Calculated properties

PBE predicts that Zn₃S₂Te (space group P3m1) has an elastic tensor component C33 of 112.4 GPa, an elastic tensor component C44 of 23.83 GPa, an isotropic Poisson ratio (VRH) of 0.288, a longitudinal wave velocity of the polycrystalline aggregate of 4.505 km/s, an isotropic aggregate VS of 2.456 km/s and a θD from elastic constants of 286.3 K.
PBE predicts that AgScF₄ (space group R-3m) has an elastic tensor component C33 of 97.17 GPa, an elastic tensor component C44 of 14.46 GPa, an isotropic Poisson ratio (VRH) of 0.386, a longitudinal wave velocity of the polycrystalline aggregate of 4.530 km/s, an isotropic aggregate VS of 1.952 km/s and a θD from elastic constants of 274.5 K.
r2SCAN predicts that argutite (germanium(IV) oxide) has an elastic tensor component C33 of 585.9 GPa, an elastic tensor component C44 of 158.3 GPa, an isotropic Poisson ratio (VRH) of 0.253, a longitudinal wave velocity of the polycrystalline aggregate of 8.501 km/s, an isotropic aggregate VS of 4.886 km/s and a θD from elastic constants of 768.2 K. In experiments on it, the C33 is 599.4 GPa (rutile structure, 298 K), the C44 is 161.5 GPa (rutile structure, 298 K), the Poisson's ratio is 0.256 (rutile, 293 K, Hill average of single-crystal elastic constants, ultrasonic pulse), the longitudinal speed of sound is 8.56 km/s (rutile, 298 K), the transverse speed of sound is 4.9 km/s (rutile, 298 K) and the Debye temperature is 870 K (tetragonal).
optB88-vdW predicts that WSSe (space group P-3m1) has an elastic tensor component C33 of 49.09 GPa, an elastic tensor component C44 of 12.96 GPa and an isotropic Poisson ratio (VRH) of 0.228.
LDA predicts that wurtzite cadmium(II) telluride (space group P6₃mc) (initially wurtzite) has an elastic tensor component C33 of 78.54 GPa, an elastic tensor component C44 of 12.25 GPa, an isotropic Poisson ratio (VRH) of 0.355, a longitudinal wave velocity of the polycrystalline aggregate of 3.308 km/s, an isotropic aggregate VS of 1.568 km/s and a θD from elastic constants of 163.5 K. When CdTe (F-43m) is measured, the Poisson's ratio is 0.4, the longitudinal speed of sound is 3.08 km/s and the Debye temperature is 158 K. When CdTe (zincblende, F-43m) is measured, the transverse speed of sound is 1.7 km/s (300 K).
AM05 predicts that α-quartz SiO2 (space group P3221) has an elastic tensor component C33 of 84.97 GPa, an elastic tensor component C44 of 52.29 GPa, an isotropic Poisson ratio (VRH) of 0.009, a longitudinal wave velocity of the polycrystalline aggregate of 5.846 km/s, an isotropic aggregate VS of 4.114 km/s and a θD from elastic constants of 559.8 K. In the lab, it shows a C33 of 107.1 GPa (α-quartz, single crystal, 298 K), a C44 of 58.2 GPa (experiment quoted from Kushibiki et al.), a Poisson's ratio of 0.084 (low quartz, 296 K), a longitudinal speed of sound of 6.06 km/s (quartz, isotropic polycrystalline average), a transverse speed of sound of 4.09 km/s (295 K, Voigt-Reuss-Hill average of measured elastic constants) and a Debye temperature of 602 K (hexagonal, from elastic constants, from elastic data).
PBE+D3 predicts that wurtzite gallium monoarsenide (keeping the AlAs lattice) has an elastic tensor component C33 of 157.8 GPa, an elastic tensor component C44 of 32.47 GPa, an isotropic Poisson ratio (VRH) of 0.261, a longitudinal wave velocity of the polycrystalline aggregate of 4.915 km/s, an isotropic aggregate VS of 2.795 km/s and a θD from elastic constants of 324.4 K. In the lab, unstrained GaAs (F-43m) shows a Poisson's ratio of 0.24, a longitudinal speed of sound of 5.24 km/s and a transverse speed of sound of 3.35 km/s (single crystal, 300 K, piezoelectrically active shear mode). In the lab, unstrained GaAs (zincblende, F-43m) shows a Debye temperature of 344 K (300 K).
LDA predicts that ordered PbTe₀.₅S₀.₅ (space group R-3m) has an elastic tensor component C33 of 76.24 GPa, an elastic tensor component C44 of 51.10 GPa, an isotropic Poisson ratio (VRH) of 0.266, a longitudinal wave velocity of the polycrystalline aggregate of 3.430 km/s, an isotropic aggregate VS of 1.938 km/s and a θD from elastic constants of 209.3 K.
r2SCAN gives In₂AlAs₃ (space group I-4m2) an elastic tensor component C33 of 91.65 GPa, an elastic tensor component C44 of 43.34 GPa, an isotropic Poisson ratio (VRH) of 0.277, a Vickers hardness (empirical model) of 5.048 GPa, a longitudinal wave velocity of the polycrystalline aggregate of 4.640 km/s and an isotropic aggregate VS of 2.576 km/s.
LDA gives SiGe (space group P-6m2) an elastic tensor component C33 of 194.8 GPa, an elastic tensor component C44 of 44.32 GPa, an isotropic Poisson ratio (VRH) of 0.225, a Vickers hardness (empirical model) of 8.598 GPa, a longitudinal wave velocity of the polycrystalline aggregate of 6.361 km/s and an isotropic aggregate VS of 3.788 km/s.
LDA gives MgCdSSe (space group R3m) an elastic tensor component C33 of 125.7 GPa and an elastic tensor component C44 of 46.41 GPa.
PBEsol gives MoReS₆ (space group P4/m) an elastic tensor component C33 of 297.2 GPa and an elastic tensor component C44 of 24.25 GPa.